Simulation summary

Formula, Space group, System, Method, Remark, Average volume per atom [Å³ per atom], experimental value
L12 Pt3Ag, -, uniaxially strained by +1% along [110], DFT-HSE06, -, 16, unstrained Pt3Ag (Pm-3m): volume 14.83 Å³/atom (diffraction)
ordered In0.75Al0.25Sb, I-42m, -, DFT-PBEsol, -, 33, -
RbK2Cu3Cl6, C2/m, -, DFT-r2SCAN, -, 37, -
CsRbBr2F2, I4mm, -, DFT-r2SCAN, -, 29, -
Zr2AlIn, Pmmm, -, HISS, -, 20, -
Ga2Al2AsSb3, P3m1, -, DFT-r2SCAN, -, 28, -
CoCu2Sn2, P3m1, at 16 GPa, DFT-HSE06, -, 15, -
SrMgPtGe2, I-4m2, -, PET-MAD-S 1.6 (machine-learned potential), -, 20, -
Ta4ZrVN6, P-6, -, DFT-r2SCAN, -, 11, -
V3CuAg, Cmcm, -, DFT-r2SCAN, -, 14, -
BaCa2As2, P-3m1, -, DFT-PBEsol, -, 32, -
SrAg4P2, R-3m, -, DFT-PBEsol, -, 19, -
PdNiAuIn, P-1, -, SevenNet-0 (machine-learned potential), doubtful: it relaxed to a cell whose proportions differ from the given one's by over 8%, 16, -
MoSbBi, I4/mmm, +1% biaxial strain in the (001) plane, r²SCAN+D3(BJ), -, 25, -
CsTlO2, R-3m, -0.75% biaxial strain in the (0001) plane, r²SCAN+D3(BJ)-ATM, -, 18, -
Na2CdZn3AlGaO8, P1, -, DFT-r2SCAN, -, 13, -